First-principles data

Compound  Symmetry  System  Method  Remark  Result  experiment
NbSe8W3  Pmm2  -  r²SCAN  doubtful  electronic density of states near the Fermi level (within about 0.4 eV) 0.249 states/eV per atom  -
TiCo  Pm-3m  +0.75% biaxial strain in the (001) plane  GGA-PBEsol  -  lowest optical phonon frequency at Γ (imaginary shown as negative) 231.4 cm-1  -
Sn2ZrNbO6  R3m  on the lattice of Sn2ZrTiO6  r²SCAN  -  calculated E_g 0.00 eV  -
CdHgSe2  P3m1  on the lattice of HgZnSe2  GGA-PBE  -  ⟨d_NN⟩ 2.593 angstrom; mean distance d_avg of the 4 nearest atoms from the Cd site 2.586 angstrom  -
VMoO5  Amm2  -  GGA-PBEsol  -  formation energy from the elements -2.14 eV/atom  -
ClCsI2Pb  Pmmm  -  GGA-PBE  -  hole effective mass (harmonic mean over directions) 0.535 m0; G_Hill 3.94 GPa; VRH Young's modulus 10.88 GPa; Poisson's ratio ν_H in the Hill approximation 0.381; polycrystalline longitudinal sound velocity 2.114 km s⁻¹  -
Ruddlesden-Popper O4SnSr2  I4/mmm  +2% biaxial strain in the (001) plane  r²SCAN  -  average electron effective mass 0.37 m0  -
CdTe  -  -  SCAN  -  V/N 34.5 Å³/atom  volume = 34.01 Å³/atom (diffraction)
HfSe8Si2Zr  I-4m2  -  MACE-MPA-0 (machine-learned potential)  -  formation energy from the elements -0.70 eV/atom  -
MoNbW  P3m1  -  GGA-PBE  -  Fermi-surface average of v_F 7.666 10⁵ m/s  -
HfN3Ta2  P2/m  -  r²SCAN  -  V/N 10.9 Å³/atom  -
O6PtSnY2  R-3  -  LDA  -  electronic density of states near the Fermi level (within about 0.2 eV) 0.550 states/eV per atom  -